Computed values

Compound	Space group	Case	Functional	Remark	Result	experiment
LaZn	Pm-3m	at 4 GPa	PBE	-	volume 25 Å³/atom	LaZn (Pm-3m) at ambient pressure: volume = 26.37 Å³/atom (diffraction)
rock salt AsSc	Fm$\bar{3}$m, #225	-	AM05	-	volume 20 Å³/atom	volume = 20.39 Å³/atom (diffraction)
CaMg2N2	P-3m1	-2.4% biaxial strain in the (0001) plane	PBEsol on HSE06 bands + spin-orbit coupling	-	electron mobility at 300 K (mean over directions) 284.8 cm²/(V s); electron mobility at 300 K (in the strained plane, on average) 246.0 cm²/(V s); electron mobility at 300 K (normal to the strained plane) 362.3 cm²/(V s)	-
NbTaAl2	I4/mmm	-	PET-OMAD-S (machine-learned potential)	-	lowest optical phonon at the zone centre (negative if imaginary) 199.5 cm⁻¹	-
intermetallic Al$_{3}$Ag	P4/mmm, #123	-	MACE-MPA-0 (machine-learned potential)	-	bulk modulus 88 GPa	-
B2 PdCu	Pm-3m	+2.4% biaxial strain in the (001) plane	r2SCAN	without LO-TO splitting	highest zone-center phonon 212 cm-1	-
rock-salt ScS	Fm-3m	+2.4% uniaxial strain along [001]	r2SCAN	-	density of states within about 0.2 eV of the Fermi level 0.530 states/eV per atom; mean Fermi velocity 7.186 10⁵ m/s; Drude plasma energy (mean over directions) 6.605 eV; Drude plasma energy (in the basal plane) 6.699 eV; Drude plasma energy (along c) 6.410 eV; resistivity times mean free path, ρλ (mean over directions) 8.726 10⁻¹⁶ Ω m²	-
intermetallic NiRhAl	P3m1, #156	-	r2SCAN	-	density of states within about 0.2 eV of the Fermi level 0.537 states/eV per atom; mean Fermi velocity 4.842 10⁵ m/s; shear modulus (Hill average) 88.35 GPa; Young's modulus (Hill average) 230.3 GPa; elastic constant C11 335.8 GPa; elastic constant C12 121.8 GPa	-